Calculations on monoclinic LaCuC (space group C2/m) with DFT-r2SCAN yield a V/N of 18.9 Å³/atom.
Calculations on rhombohedral yttrium oxychloride (space group R-3m) with DFT-r2SCAN yield a V/N of 19.9 Å³/atom. When YOCl (P4/nmm) is measured, the volume is 16.75 Å³/atom (diffraction).
Calculations on hexagonal RbLuSe2 (space group P63/mmc) with r2SCAN+rVV10 yield a V/N of 29.0 Å³/atom. In experiments on RbLuSe2 (R-3m), the volume is 29.06 Å³/atom (153 K, diffraction).
Calculations on β-V2O5 (space group P21/m) with r2SCAN+rVV10 yield a V/N of 11.1 Å³/atom. Measurements on V2O5 (Pmmn) find a volume of 12.91 Å³/atom (diffraction).
With DFT-r2SCAN, we obtain for tetragonal KAlSe2 (space group I-42d) a V/N of 28.7 Å³/atom.
With r2SCAN+rVV10, we obtain for TlCaCl3 (space group Pnma) a V/N of 28.4 Å³/atom.
With DFT-r2SCAN, we obtain for Ni4Ga5Sb (space group P3m1) a V/N of 14.4 Å³/atom.
With r2SCAN+rVV10, we obtain for tetragonal lithium hydroxide (space group P4/nmm) a V/N of 8.5 Å³/atom. In experiments on it, the volume is 9.08 Å³/atom (diffraction).